DFT results

| formula | space group | case | theory | remark | result | experiment |
|---|---|---|---|---|---|---|
| rock salt HgS | - | - | RPA@r2SCAN | - | relative energy vs. the P3221 polymorph 193.4 meV atom⁻¹ | - |
| FeCdSn5 | Ama2 | - | r2SCAN | - | cell volume per atom 24 Å³ per atom | - |
| Ba2MnB2O6 | C2/m | magnetic ordering: ferromagnetic | vdW-DF-cx | doubtful: it includes the strain energy of another functional's geometry | formation energy -2.7 eV per atom | - |
| Y2Co3RuGe4 | P-4m2 | - | MS0 | doubtful | magnetization M 0.1 μB/atom | - |
| Nb2Ni2Zn3 | C2/m | - | MACE-MPA-0 (machine-learned potential) | - | cell volume per atom 14 Å³ per atom | - |
| KLuTe2 | P6_3/mmc | - | HSE06 | - | C33 51.92 GPa; C44 16.57 GPa; ν_H 0.246; aggregate compressional wave velocity V_P 3.118 km s⁻¹; polycrystalline shear wave velocity 1.809 km s⁻¹; elastic Debye temperature θ_D 183.1 K | - |
| MgLuCu2 | Fm-3m | - | LDA | - | near-Fermi-level density of states (DOS, window half-width ≈ 0.2 eV) 0.680 states/eV per atom; mean carrier speed at the Fermi energy 5.247 10⁵ m/s | - |
| LiScRhSb | F-43m | - | r2SCAN+rVV10 | - | cell volume per atom 16 Å³ per atom | - |
| BaPbRuGe2 | I4mm | - | HSE06 | - | calculated bandgap energy 0.0 eV | - |
| Pb2Mg3SnS6 | P3m1 | - | HSE06 | - | formation energy -0.9 eV per atom | - |
| FeNiCu2 | I-4m2 | - | MACE-MPA-0 (machine-learned potential) | - | bulk modulus K 169 GPa | - |
| BaTi2O5 | Pnma | +0.75% biaxial strain in the (100) plane | PBEsol | - | cell volume per atom 14 Å³ per atom | unstrained BaTi2O5 (C2): volume 12.70 Å³/atom (293 K, diffraction) |
| HfZr2Pt2NiAl3 | Amm2 | - | HSE06 | - | calculated bandgap energy 0.0 eV | - |
| TaMo2Si3C6 | P3m1 | - | PBEsol | - | formation energy 0.2 eV per atom | - |
| Sc3Hf2ZrRu3Ir3 | Imm2 | (010) in-plane biaxial strain of -2.25%, no out-of-plane cell relaxation | PBEsol | - | near-Fermi-level density of states (DOS, window half-width ≈ 0.4 eV) 0.308 states/eV per atom; strain energy per atom 24.97 meV atom⁻¹; average in-plane normal stress (+ tensile, − compressive) -11.51 GPa | - |
| Gd2CoAl4Sn2 | I4/mmm | - | PBEsol | - | formation energy -0.6 eV per atom | - |